Simulation summary

Compound	Space group	Functional	Result	experimental value
CuAuAl2Se4	I-42m	r²SCAN shifted to the HSE06 gap	n∞ 2.66; high-frequency dielectric constant 7.08; optical constant n at 589 nm 2.85; long-wavelength birefringence 0.052; birefringence at 589 nm 0.255; direct optical absorption onset E_onset at 1 μm⁻¹ 1.39 eV	-
trigonal barium tantalum oxide BaTa2O6	P-31m	r²SCAN shifted to the HSE06 gap	n∞ 1.92; high-frequency dielectric constant 3.67; optical constant n at 589 nm 1.95; long-wavelength birefringence 0.061; birefringence at 589 nm 0.066; Abbe's number 40	-
KNpO4	P21/c	r²SCAN shifted to the HSE06 gap	n∞ 1.97; high-frequency dielectric constant 3.86; optical constant n at 589 nm 2.04; long-wavelength birefringence 0.126; birefringence at 589 nm 0.154; Abbe's number 17	-
trigonal bismuth protactinium molybdenum oxide BiPaMoO6	P-31c	r²SCAN shifted to the HSE06 gap	n∞ 2.57; high-frequency dielectric constant 6.63; optical constant n at 589 nm 2.34; long-wavelength birefringence 0.357; birefringence at 589 nm 0.412; direct optical absorption onset E_onset at 1 μm⁻¹ 1.61 eV	-
LaY2PuO8	Cmmm	r²SCAN shifted to the HSE06 gap	n∞ 2.16; high-frequency dielectric constant 4.68; optical constant n at 589 nm 2.34; long-wavelength birefringence 0.156; birefringence at 589 nm 0.328; direct optical absorption onset E_onset at 1 μm⁻¹ 2.17 eV	-
Ba4AlIr2O10	Cmc21	r²SCAN shifted to the HSE06 gap	n∞ 2.74; high-frequency dielectric constant 7.49; optical constant n at 589 nm 1.87; long-wavelength birefringence 0.479; birefringence at 589 nm 1.055; direct optical absorption onset E_onset at 1 μm⁻¹ 1.19 eV	-
triclinic C30H22Br8Cd2N4O12	P-1	r²SCAN+rVV10 shifted to the HSE06 gap	n∞ 1.81; high-frequency dielectric constant 3.26; optical constant n at 589 nm 1.85; long-wavelength birefringence 0.230; birefringence at 589 nm 0.261; Abbe's number 25	-
monoclinic rubidium zirconium chloride Rb2ZrCl8	C2/m	r²SCAN+rVV10 shifted to the HSE06 gap	n∞ 1.75; high-frequency dielectric constant 3.06; optical constant n at 589 nm 1.80; long-wavelength birefringence 0.278; birefringence at 589 nm 0.330; Abbe's number 21	-
LaNpN3	Pnma	r²SCAN shifted to the HSE06 gap	n∞ 3.07; high-frequency dielectric constant 9.40; optical constant n at 589 nm 3.51; long-wavelength birefringence 0.109; birefringence at 589 nm 0.148; direct optical absorption onset E_onset at 1 μm⁻¹ 2.27 eV	-
tetragonal radium hafnium selenide Ra2HfSe4	I4/mmm	r²SCAN+rVV10 shifted to the HSE06 gap	n∞ 2.63; high-frequency dielectric constant 6.94; optical constant n at 589 nm 2.97; long-wavelength birefringence 0.096; birefringence at 589 nm 0.111; direct optical absorption onset E_onset at 1 μm⁻¹ 1.47 eV	-
triclinic copper molybdenum fluoride CuMoF6	P-1	r²SCAN+U shifted to the HSE06 gap	n∞ 1.75; high-frequency dielectric constant 3.08; optical constant n at 589 nm 1.99; long-wavelength birefringence 0.136; birefringence at 589 nm 0.466; direct optical absorption onset E_onset at 1 μm⁻¹ 2.25 eV	-
monoclinic rubidium silver bismuth chloride RbAgBiCl6	C2	r²SCAN+rVV10 shifted to the HSE06 gap	n∞ 1.91; high-frequency dielectric constant 3.65; optical constant n at 589 nm 1.98; long-wavelength birefringence 0.175; birefringence at 589 nm 0.455; direct optical absorption onset E_onset at 1 μm⁻¹ 1.64 eV	-
rhombohedral CdBrCl	R3m	r²SCAN+rVV10 shifted to the HSE06 gap	n∞ 1.93; high-frequency dielectric constant 3.71; optical constant n at 589 nm 1.97; long-wavelength birefringence 0.039; birefringence at 589 nm 0.042; Abbe's number 30	-
cubic CsGeBr3	Pm-3m	r²SCAN+rVV10 shifted to the HSE06 gap	n∞ 2.66; high-frequency dielectric constant 7.06; optical constant n at 589 nm 2.98; direct optical absorption onset E_onset at 1 μm⁻¹ 0.90 eV; calculated optical absorption onset relative to Eg 0.04 eV; direct optical absorption onset E_onset at 10 μm⁻¹ 1.91 eV	-
rhombohedral silver magnesium neptunium oxide AgMg2NpO6	R3	r²SCAN shifted to the HSE06 gap	n∞ 2.42; high-frequency dielectric constant 5.84; optical constant n at 589 nm 3.60; long-wavelength birefringence 0.028; birefringence at 589 nm 0.154; direct optical absorption onset E_onset at 1 μm⁻¹ 2.07 eV	-
orthorhombic lanthanum copper zirconium nitride LaCuZr2N4	Cmcm	r²SCAN shifted to the HSE06 gap	n∞ 3.22; high-frequency dielectric constant 10.4; optical constant n at 589 nm 3.18; long-wavelength birefringence 0.086; birefringence at 589 nm 0.288; direct optical absorption onset E_onset at 1 μm⁻¹ 0.95 eV	-
tetragonal cesium barium protactinium sulfide CsBaPaS4	I4mm	r²SCAN+rVV10 shifted to the HSE06 gap	n∞ 2.28; high-frequency dielectric constant 5.20; optical constant n at 589 nm 2.46; long-wavelength birefringence 0.049; birefringence at 589 nm 0.023; direct optical absorption onset E_onset at 1 μm⁻¹ 2.81 eV	-
tetragonal Eu2ZnO2BrCl	I4mm	r²SCAN shifted to the HSE06 gap	n∞ 2.03; high-frequency dielectric constant 4.12; optical constant n at 589 nm 2.13; long-wavelength birefringence 0.070; birefringence at 589 nm 0.134; direct optical absorption onset E_onset at 1 μm⁻¹ 2.50 eV	-
cubic actinium uranium nitride AcUN3	Pm-3m	r²SCAN shifted to the HSE06 gap + SOC	n∞ 3.04; high-frequency dielectric constant 9.27; optical constant n at 589 nm 3.69; direct optical absorption onset E_onset at 1 μm⁻¹ 1.94 eV; calculated optical absorption onset relative to Eg 0.54 eV; direct optical absorption onset E_onset at 10 μm⁻¹ 2.25 eV	-
cubic Tl2SiF6	Fm-3m	r²SCAN shifted to the HSE06 gap	n∞ 1.64; high-frequency dielectric constant 2.69; optical constant n at 589 nm 1.66; Abbe's number 41; direct optical absorption onset E_onset at 1 μm⁻¹ 6.12 eV; calculated optical absorption onset relative to Eg 0.00 eV	refractive index = 1.546 (powder, at 589 nm, grain immersion in white light)
trigonal lanthanum gallium vanadium oxide LaGaV2O8	P-3m1	r²SCAN shifted to the HSE06 gap	n∞ 1.98; high-frequency dielectric constant 3.93; optical constant n at 589 nm 2.03; long-wavelength birefringence 0.030; birefringence at 589 nm 0.026; Abbe's number 29	-
triclinic CsCu(SO4)2	P-1	r²SCAN shifted to the HSE06 gap	n∞ 2.04; high-frequency dielectric constant 4.16; optical constant n at 589 nm 2.65; long-wavelength birefringence 0.662; birefringence at 589 nm 1.590; direct optical absorption onset E_onset at 1 μm⁻¹ 2.24 eV	-
monoclinic Bi3S4Cl	C2/m	r²SCAN+rVV10 shifted to the HSE06 gap	n∞ 3.44; high-frequency dielectric constant 11.8; optical constant n at 589 nm 4.32; long-wavelength birefringence 0.180; birefringence at 589 nm 0.678; direct optical absorption onset E_onset at 1 μm⁻¹ 1.67 eV	-
tetragonal lanthanum molybdenum oxide LaMoO4	I41/a	r²SCAN+U shifted to the HSE06 gap	n∞ 2.19; high-frequency dielectric constant 4.81; optical constant n at 589 nm 2.24; long-wavelength birefringence 0.039; birefringence at 589 nm 0.145; direct optical absorption onset E_onset at 1 μm⁻¹ 1.80 eV	-